LuScAu₂O₆ in P2/m, monoclinic, (100) in-plane biaxial strain of +4.5%, no out-of-plane cell relaxation
functional: mBEEF
E_strained − E_unstrained: 56.05 meV per atom
mean in-plane stress σ∥ (positive = tensile): 14.15 GPa

TaPO5 in P4/nmm, at 10 GPa
functional: PET-OMAD-S (machine-learned potential)
volume: 11.2 A^3/atom
experimental value: TaPO5 (P21/c) at ambient pressure: volume = 14.08 Å³/atom (diffraction)

RhIr3 in Cmmm
functional: DFT (LDA)
N(E) within ~0.2 eV of EF: 1.006 states/eV per atom
average vF: 6.212 10⁵ m/s

AgGa₃As₂Se₂ in P4̄m2, tetragonal, (110) in-plane biaxial strain of +1.2%
functional: DFT-PBEsol
softest optical mode frequency at q = 0 (negative if unstable): 33.92 cm⁻¹

Cu₂ZnGeTe₂Se₂ in P1, triclinic
functional: BEEF-vdW
formation enthalpy: -0.27 eV per atom

Zn3SnO in Pm-3m
functional: PET-OMat-S (machine-learned potential)
remark: without LO-TO splitting
highest phonon wavenumber at q = 0 (without LO–TO splitting): 231 cm⁻¹

Ba₂GaVO₆ in Fm3̄m, cubic
functional: mBJ
electron band mass: 2.39 m_e

In₂GaNSb₂ in P3m1, trigonal, (112̄0) in-plane biaxial strain of -1.5%
functional: DFT (r2SCAN)
remark: doubtful
bulk resistivity at room temperature: 128.4 μΩ-cm

BaSr₂La₃N₃O₃ in Cm, monoclinic
functional: vdW-DF2
volume: 20.1 A^3/atom

PdPtH₆ in R3̄, rhombohedral
functional: r2SCAN+SOC
volume: 8.5 A^3/atom

Cs₃ClBr₂ in P3̄m1, trigonal
functional: DD-r2SCANH
calculated lowest direct band-gap energy E_dir: 7.584 eV

CuAuAgIn in I4̄m2, tetragonal, in the PdAuAgIn lattice
functional: r2SCAN-L
N(E) within ~0.2 eV of EF: 0.296 states/eV per atom
average vF: 12.57 10⁵ m/s

Ti3Ir2NiAl3 in P-62m
functional: optPBE-vdW
N(E) within ~0.2 eV of EF: 0.359 states/eV per atom

W₂Ta in Cmcm, orthorhombic
functional: HISS
N(E) within ~0.2 eV of EF: 0.369 states/eV per atom

Al₃Ga₂P₃Se₃ in Pmm2, orthorhombic
functional: hybrid DFT (HSE06)
calculated band gap Eg: 1.81 eV

Ti₂W₇ in P3̄m1, trigonal
functional: r2SCAN-L
volume: 16.0 A^3/atom

CdCN₂ in R3̄m, rhombohedral, (112̄0) in-plane biaxial strain of +0.8%
functional: HSE06+BSE
lowest direct exciton binding energy: 0.417 eV
refractive index at 589 nm including excitonic effects: 2.142

K2NaLiCu4Se4 in C2/m
functional: HISS
incompressibility: 41 GPa

ordered Hg₀.₅Zn₀.₅Se in P4̄m2, tetragonal, at a pressure of 6 GPa
functional: N12-SX
calculated band gap Eg: 1.10 eV

CaCu₂P in I4̄m2, tetragonal
functional: HISS
softest optical mode frequency at q = 0 (negative if unstable): 98.15 cm⁻¹

AgAuCuVTe₄ in P222, orthorhombic
functional: r2SCAN+SOC
calculated band gap Eg: 0.48 eV

BaCuYSe3 in P21/m
functional: PET-MAD-S 1.6 (machine-learned potential)
softest optical mode frequency at q = 0 (negative if unstable): 44.88 cm⁻¹
isotropic average of the lattice thermal conductivity tensor at 300 K: 1.370 W/m-K
directionally averaged lattice thermal conductivity at 300 K without isotope scattering: 1.378 W/m-K

CsLaTe2O8 in P-3m1
functional: WC
calculated band gap Eg: 3.14 eV

SrZn₂AlSi in Imm2, orthorhombic, in the CaZn₂AlSi lattice
functional: HSEsol
N(E) within ~0.2 eV of EF: 0.167 states/eV per atom